Calculated properties

1. Cu3Au-type Pt3Sn: DFT-PBE density of states within about 0.2 eV of the Fermi level 0.295 states/eV per atom, mean Fermi velocity 2.994 10⁵ m/s
2. SnGe2C (P3m1): r2SCAN+rVV10 density of states within about 0.2 eV of the Fermi level 0.381 states/eV per atom, mean Fermi velocity 7.041 10⁵ m/s
3. lead mercury telluride Pb3Hg2Te5 (C2/m), ε_biax = -1.2% in the (100) plane: DFT-PBEsol density of states within about 0.2 eV of the Fermi level 0.317 states/eV per atom, energy relative to the unstrained cell 1.536 meV/atom, mean in-plane stress, positive in tension -0.683 GPa
4. PtCrO2 (R-3m): DFT-PBEsol (remark: not the ground state) density of states within about 0.2 eV of the Fermi level 0.173 states/eV per atom, spin polarisation near the Fermi level -0.57 %, largest spin moment on one atom 2.765 μB
5. intermetallic CoAuSn4 (C2/m): WC density of states within about 0.2 eV of the Fermi level 0.587 states/eV per atom, spin polarisation near the Fermi level -3.02 %, largest spin moment on one atom 0.609 μB
6. intermetallic CoNi3 (R-3m), ε_biax = -1.5% in the (0001) plane: DFT-PBEsol density of states within about 0.2 eV of the Fermi level 1.176 states/eV per atom, mean Fermi velocity 3.054 10⁵ m/s, spin polarisation near the Fermi level -72.61 %, largest spin moment on one atom 1.668 μB, energy relative to the unstrained cell 7.759 meV/atom, mean in-plane stress, positive in tension -8.457 GPa; vs measured: unstrained CoNi3 (alloy, Fm-3m): ordered moment = 1.9 μB (for Co, neutron diffuse scattering)
7. tantalum vanadium carbide Ta4VC5 (R-3m), ε_biax = +1% in the (0001) plane: DFT-PBE density of states within about 0.2 eV of the Fermi level 0.403 states/eV per atom, energy relative to the unstrained cell 3.881 meV/atom, mean in-plane stress, positive in tension 5.604 GPa
8. hcp Lu, ε_biax = +2% in the (0001) plane: DFT-PBEsol density of states within about 0.2 eV of the Fermi level 1.580 states/eV per atom, mean Fermi velocity 3.342 10⁵ m/s, energy relative to the unstrained cell 7.274 meV/atom, mean in-plane stress, positive in tension 2.241 GPa
9. titanium niobium tantalum carbide TiNb2TaC4 (P2/m), uniaxial strain ε = +1.5% along [100]: LAK density of states within about 0.2 eV of the Fermi level 0.329 states/eV per atom
10. AuGaSe2 (P3m1): revPBE density of states within about 0.2 eV of the Fermi level 0.257 states/eV per atom, mean Fermi velocity 3.619 10⁵ m/s
11. MnP-type NiSi (Pnma): DFT-PBE density of states within about 0.2 eV of the Fermi level 0.286 states/eV per atom
12. intermetallic Au2AgSn (P-6m2), +1.6% (0001) biaxial strain, out-of-plane dimension fixed: DFT-PBEsol density of states within about 0.2 eV of the Fermi level 0.514 states/eV per atom, mean Fermi velocity 7.504 10⁵ m/s, energy relative to the unstrained cell 5.548 meV/atom, mean in-plane stress, positive in tension 2.674 GPa
13. rutile VO2 (P42/mnm), +1% (001) biaxial strain, out-of-plane dimension fixed: DFT-PBE (remark: doubtful) density of states within about 0.2 eV of the Fermi level 0.870 states/eV per atom
14. indium carbide InC (P63mc), constrained to the InN lattice: LAK density of states within about 0.2 eV of the Fermi level 0.786 states/eV per atom, mean Fermi velocity 4.309 10⁵ m/s
15. PbGe2C (P3m1), -3% (0001) biaxial strain, out-of-plane dimension fixed: DFT (LDA) density of states within about 0.2 eV of the Fermi level 0.434 states/eV per atom, mean Fermi velocity 5.875 10⁵ m/s
16. Ti (Im-3m): DFT-r2SCAN density of states within about 0.2 eV of the Fermi level 2.225 states/eV per atom, mean Fermi velocity 3.025 10⁵ m/s
17. lanthanum ruthenium copper antimonide La2RuCuSb4 (P-4m2), ε_biax = +0.5% in the (100) plane: DFT-PBEsol density of states within about 0.2 eV of the Fermi level 0.742 states/eV per atom, largest spin moment on one atom 0.000 μB
18. intermetallic Fe5CoPtMn (P4/mmm): DFT-PBEsol (remark: doubtful) density of states within about 0.2 eV of the Fermi level 1.066 states/eV per atom, spin polarisation near the Fermi level -17.82 %, largest spin moment on one atom 2.544 μB
19. Cd3STe2 (I4/mmm): r2SCAN+rVV10 density of states within about 0.2 eV of the Fermi level 0.176 states/eV per atom
20. intermetallic CoPt2NiAl4 (Amm2), ε_biax = +4.5% in the (001) plane: BLYP density of states within about 0.2 eV of the Fermi level 0.562 states/eV per atom
21. VTaC2 (P4/mmm): optB86b-vdW density of states within about 0.2 eV of the Fermi level 0.511 states/eV per atom, mean Fermi velocity 5.117 10⁵ m/s, shear modulus (Hill average) 220.0 GPa, Young's modulus (Hill average) 536.0 GPa, elastic constant C11 608.8 GPa, elastic constant C12 226.8 GPa
22. intermetallic Ti2VPtAl4 (Pmmm), at 4 GPa: DFT-PBEsol density of states within about 0.2 eV of the Fermi level 0.755 states/eV per atom, spin polarisation near the Fermi level 35.35 %, largest spin moment on one atom 0.791 μB
23. MnFePd6 (P4/mmm), on the lattice of MnFeNi6: RPBE density of states within about 0.2 eV of the Fermi level 0.592 states/eV per atom, spin polarisation near the Fermi level -4.30 %, largest spin moment on one atom 3.450 μB
24. intermetallic Ag5In4Sn (Cm): DFT (LDA) density of states within about 0.2 eV of the Fermi level 0.344 states/eV per atom
25. WNbS4 (P-6m2): DFT (LDA) density of states within about 0.2 eV of the Fermi level 0.429 states/eV per atom
26. VTiGe2Si2 (F222), uniaxial strain ε = -1.6% along [100]: DFT (LDA) density of states within about 0.2 eV of the Fermi level 0.368 states/eV per atom
27. gamma-MoC (P-6m2), uniaxial strain ε = +1% along [0001]: DFT-r2SCAN density of states within about 0.2 eV of the Fermi level 0.199 states/eV per atom, mean Fermi velocity 5.647 10⁵ m/s, energy relative to the unstrained cell 2.439 meV/atom, uniaxial stress, positive in tension 7.999 GPa
28. face-centered cubic Pt: DFT-PBE density of states within about 0.2 eV of the Fermi level 1.873 states/eV per atom, mean Fermi velocity 4.122 10⁵ m/s, shear modulus (Hill average) 52.83 GPa, Young's modulus (Hill average) 148.0 GPa, elastic constant C11 307.1 GPa, elastic constant C12 220.2 GPa; vs measured: shear modulus = 61 GPa (fcc, commercial purity), Young's modulus = 165 GPa (fcc, 298 K, annealed), C11 = 347 GPa (fcc), C12 = 250.7 GPa (single crystal, 300 K)
29. SnMoTe4 (P-6m2): RPBE density of states within about 0.2 eV of the Fermi level 0.386 states/eV per atom
30. rubidium mercury bromide RbHgBr3 (Pm-3m): TPSS density of states within about 0.2 eV of the Fermi level 0.127 states/eV per atom
31. Si3C (P3m1): r2SCAN+rVV10 density of states within about 0.2 eV of the Fermi level 0.190 states/eV per atom, mean Fermi velocity 4.918 10⁵ m/s
32. lead mercury selenide PbHgSe2 (R-3m): DFT-PBE density of states within about 0.2 eV of the Fermi level 0.208 states/eV per atom, mean Fermi velocity 5.206 10⁵ m/s